{"compound": "alpha-PbO2-type SnO2", "observed": "SnO2 (P42/mnm): volume 11.92 Å³/atom (diffraction)", "method": "CHGNet 0.3.0 (machine-learned potential)", "V/N [A^3/atom]": 12}
{"compound": "monoclinic ordered NiGe0.5Si0.5", "space_group": "P21", "method": "PBEsol", "V/N [A^3/atom]": 12}
{"compound": "Sn3ZnO4", "space_group": "Pmm2", "method": "MACE-MPA-0+D3(BJ) (machine-learned potential)", "V/N [A^3/atom]": 18}
{"compound": "Ir3Rh", "space_group": "I4/mmm", "method": "PBEsol", "V/N [A^3/atom]": 14}
{"compound": "orthorhombic titanium vanadium manganese boride TiV3Mn4B4", "space_group": "Amm2", "method": "SevenNet-l3i5 (machine-learned potential)", "V/N [A^3/atom]": 10}
{"compound": "rhombohedral BiSbSe2Te", "space_group": "R3m", "method": "RPBE+D3", "V/N [A^3/atom]": 30}
{"compound": "rhombohedral platinum bismuth antimonide Pt4Bi3Sb5", "space_group": "R3", "method": "PET-OMat-S (machine-learned potential)", "V/N [A^3/atom]": 25}
{"compound": "trigonal GaBNSb", "space_group": "P3m1", "method": "PBEsol", "V/N [A^3/atom]": 15}
{"compound": "chalcopyrite CdGeAs2", "space_group": "I-42d", "method": "PET-OMat-S (machine-learned potential)", "V/N [A^3/atom]": 26}
{"compound": "tetragonal NaGa4 intermetallic", "space_group": "I4/mmm", "observed": "volume 19.96 Å³/atom (diffraction)", "method": "PET-OMAD-S (machine-learned potential)", "V/N [A^3/atom]": 20}
{"compound": "InS", "space_group": "R3m", "observed": "InS (Pnnm): volume 23.29 Å³/atom (diffraction)", "method": "LDA", "V/N [A^3/atom]": 25}
{"compound": "orthorhombic palladium nickel germanide PdNiGe2", "space_group": "Pmn21", "method": "PET-OMat-S (machine-learned potential)", "V/N [A^3/atom]": 15}
{"compound": "In5GaSb3As3", "space_group": "Cm", "method": "AM05", "V/N [A^3/atom]": 31}
{"compound": "trigonal In3Al3P3Sb2As", "space_group": "P31m", "method": "MACE-MPA-0+D3(BJ) (machine-learned potential)", "V/N [A^3/atom]": 26}
{"compound": "monoclinic NbWN2I2", "space_group": "Cm", "method": "PBE+D3(BJ)", "V/N [A^3/atom]": 18}
{"compound": "W7Ta", "space_group": "P-4m2", "method": "PBEsol", "V/N [A^3/atom]": 16}